Simulation summary

[HSE06] SnTi2CaO6 (space group Pmn21): calculated smallest direct gap = 2.18 eV, density = 4.89 g/cm3, energy above the convex hull of competing phases = 111 meV per atom
[r2SCAN+rVV10] HgC2NH8Br3 (space group P21/m): V/N = 14.3 A^3/atom
[r²SCAN] Zn2CaF6 (space group Pbcn), (110)-oriented surface: surface energy per unit area = 0.71 J m⁻²
[RPBE] Fe5B2 (space group Cmmm), (111)-oriented surface: DFT (RPBE) adsorption energy for H* = -0.58 eV, RPBE adsorption energy of CH3 = 0.57 eV, RPBE adsorption energy of H relative to that of CH3 = -1.15 eV
[HSE06] Cd7MgTe8 (space group F-43m): calculated band gap with SOC = 1.46 eV
[r2SCAN+rVV10] Sn8Zn4Cd3CoSb16 (space group I-4): magnetization M = 0.00 μB/atom
[HSE06] TaBa3As3O (space group Pnma): calculated smallest direct gap = 1.68 eV, calculated band gap with SOC = 1.61 eV
[r2SCAN+rVV10] ErAgTe2 (space group P-421m): density = 7.68 g/cm3, energy above the convex hull of competing phases = 1 meV per atom [expt.: density 7.6 g/cm³ (tetragonal, AgGdTe2 type, single crystal, X-ray)]
[r2SCAN+rVV10] PtBa4 (space group P2/m): calculated band gap = 0.00 eV
[the study of a defect (r2SCAN, against HSE06's band edges)] Cu2BeSnSe4 (space group I-4), interstitial Cl: E_f(defect) at E_F = (E_V + E_C)/2 for the most favorable chemical potentials = 3.31 eV, interstitial formation energy at mid-gap (elemental reference) = 1.59 eV
[r²SCAN] Ca8Mg8SiO32As7F8 (space group C2), (201)-oriented surface (remark: perhaps lowered by a distortion): surface energy per unit area = 0.71 J m⁻²
[r²SCAN] Ga4La3 (space group R-3): magnetization M = 0.00 μB/atom
[r²SCAN] Al3Fe8 (space group C2/m): shear modulus of elasticity = 63 GPa, E-modulus = 165 GPa
[HSE06] SnLa8Sr2Si5O26 (space group P1): calculated smallest direct gap = 5.22 eV, calculated band gap with SOC = 5.22 eV
[r2SCAN+rVV10] ζ′-SnAu5: shear modulus of elasticity = 20 GPa, E-modulus = 58 GPa [expt.: Young's modulus 76 GPa (nanoindentation)]
[HSE06] ScSe3 (space group P21/m): calculated band gap = 0.00 eV
[r²SCAN] Bi6TeO12 (space group R-3): V/N = 15.7 A^3/atom
[r2SCAN+rVV10] KCdBr3 (space group C2/c), (10-1) surface: ΔE_ads(CO) with the XC functional of this run = -0.249 eV
[r²SCAN] Al2Tc3Si4 (space group C2): formation energy per atom = -0.55 eV per atom
[r²SCAN] CsCl-type TcV: lowest antisite pair formation energy = 1.26 eV
[band alignment (HSE06, as a correction to r2SCAN)] VLa3O6 (space group Cmc21), (110)-oriented surface (remark: about 0.8 eV less on a face of like energy): E_CBM − E_CBM(InP) at the HSE06 level = 3.71 eV
[a learned potential, on slabs that it relaxed and DFT didn't] Zr5Sn4 (space group P63/mcm): mean surface energy γ of the equilibrium morphology (slabs relaxed by ML force field, not by DFT) = 1.66 J m⁻², fractional contribution of the dominant facet family to the Wulff surface area, using MLFF-relaxed rather than DFT-relaxed slabs = 46 %, flatness of the equilibrium crystal shape from slabs relaxed with a machine-learning potential rather than DFT = 1.08, equilibrium morphology elongation (slabs optimised with an ML potential, not with DFT) = 1, ECS sphericity from MLFF-relaxed slabs without DFT relaxation = 0.96
[HSE06] Na3OsO6H2 (space group P21/m): calculated smallest direct gap = 2.23 eV
[r2SCAN+rVV10] Al4Cu2LaSi (space group Pmm2): degree of elongation of the equilibrium particle shape = 1.09, flatness of the Wulff polyhedron = 1.01, fraction of the Wulff shape covered by the predominant {hkl} family = 25 %, weighted surface energy γ̄ (Wulff shape) = 1.447 J m⁻², 5 nm particle formation energy = -0.160 eV per atom, sphericity (Wulff construction) = 0.96